Compound & Symmetry & System & experiment & Theory & Remark & Result \\
\hline
CoFeO$_2$ & P4/mmm, no. 123 & +1.5% biaxial strain in (001), no Poisson relaxation & - & PBEsol & not the ground state & DOS within ~0.2 eV of E$_F$ 0.914 states/eV per atom; mean magnitude of the group velocity on the Fermi surface 1.336 10⁵ m/s; spin polarization near the Fermi level -84.02 %; maximum atom-resolved spin moment 3.704 μB; elastic strain energy 5.371 meV atom⁻¹; avg. in-plane stress (+ = tension) 6.256 GPa \\
SnHfSeS$_3$ & - & freestanding sheet, uniaxial ΔL/L$_0$ = +0.8% along the in-plane direction orthogonal to a shortest lattice vector & - & HSE06 & - & VBM depth below vacuum 7.0 eV \\
GaIn$_3$P$_2$As$_2$ & Amm2, no. 38 & - & - & PBEsol & doubtful: the gap is so narrow that the bands may be crossed or inverted & calculated minimum vertical band gap 0.070 eV \\
Mg2CdSn5O8 & Pm & at 2 GPa & - & MACE-MPA-0+D3(BJ) (machine-learned potential) & - & atomic volume 16 Å³/atom \\
TlCl & Fm-3m & +0.75% shear strain between [110] and [001] & unstrained TlCl (cubic, Pm-3m): band gap = 3.2 eV & HSE06@PBE & - & calculated band gap 3.2 eV \\
In$_2$GeGa$_2$Te$_5$ & R3m, no. 160 & (0001) in-plane biaxial strain of -1% & - & PET-OMat-S (machine-learned potential) & - & elastic strain energy 1.370 meV atom⁻¹; avg. in-plane stress (+ = tension) -0.755 GPa \\
NbScAs$_2$ & P-6m2, no. 187 & at 10 GPa & - & PBEsol & - & atomic volume 17 Å³/atom \\
SnVS$_4$ & P-3m1, no. 164 & - & - & vdW-DF & - & elastic tensor component C$_{44}$ 5.74 GPa; maximum atom-resolved spin moment 1.348 μB \\
GaScBa$_2$O$_4$F$_2$ & I4/mmm, no. 139 & (110) in-plane biaxial strain of -1% & - & MACE-MPA-0 (machine-learned potential) & - & elastic strain energy 1.439 meV atom⁻¹; avg. in-plane stress (+ = tension) -1.652 GPa \\
Ba2BiNbO6 & Amm2 & - & - & r2SCAN+rVV10 & doubtful & effective mass of electrons 5.77 mₑ \\
SrAs$_2$O$_6$ & P-31m, no. 162 & - & - & r2SCAN & - & bulk modulus B 128 GPa \\
ZrSi & Cmmm, no. 65 & initialized in orthorhombic Pmm2 & - & PW91 & - & DOS within ~0.4 eV of E$_F$ 0.526 states/eV per atom; relative energy vs. the Cmmm polymorph 0.35 meV atom⁻¹ \\
SnLi$_2$Mn & Fm-3m, no. 225 & - & - & PBE & - & net magnetic moment μ 1.1 μB per atom \\
AlV$_4$C$_3$ MAX phase & P6$_3$/mmc, no. 194 & (0001) in-plane biaxial strain of +4.5% & - & LAK & - & DOS within ~0.4 eV of E$_F$ 0.534 states/eV per atom \\
SnCsI$_2$Br & Imma, no. 74 & Imma configuration & - & MACE-MPA-0 (machine-learned potential) & - & relative energy E$_{rel}$ (reference: P4/mmm ordering) 3.815 meV atom⁻¹ \\
MgZnSSe & Pmm2 & +2% uniaxial strain along [001], other dimensions held & - & r2SCANh & - & calculated minimum vertical band gap 3.045 eV \\
YHf2Zr & Pmm2 & - & - & PBEsol & - & lowest optical-branch frequency at the BZ center (negative for an imaginary mode) 69.71 1/cm \\
Al$_2$BN$_3$ & P6$_3$mc, no. 186 & at 4 GPa & - & HSE06@PBE & - & calculated minimum vertical band gap 6.187 eV \\
normal spinel In$_2$MgS$_4$ & - & - & volume = 21.80 Å³/atom (diffraction) & r2SCAN & - & atomic volume 22 Å³/atom \\
Al$_6$GaSb$_7$ & I-4m2, no. 119 & (001) in-plane biaxial strain of +1% & - & PBE & - & calculated band gap 0.8 eV \\
Ni2AsBr & P-6m2 & at 10 GPa & - & PBE & - & DOS within ~0.2 eV of E$_F$ 0.634 states/eV per atom; mean magnitude of the group velocity on the Fermi surface 3.571 10⁵ m/s \\
WMgZn$_2$O$_6$ & I4/m, no. 87 & - & - & PBE & - & lowest optical-branch frequency at the BZ center (negative for an imaginary mode) -256.1 1/cm; average high-frequency dielectric constant 5.946; directionally averaged long-wavelength refractive index 2.438 \\
SnGeHf$_2$O$_6$ & - & freestanding sheet, strained +1% along both in-plane axes & - & PBEsol & - & directionally averaged hole effective mass (harmonic mean) 1.280 mₑ; elastic strain energy 1.896 meV atom⁻¹; avg. in-plane σ$_{2D}$ (tension > 0) 1.423 N/m \\
Na$_3$PO$_4$ & I-42m, no. 121 & - & - & PBE & - & atomic volume 14 Å³/atom \\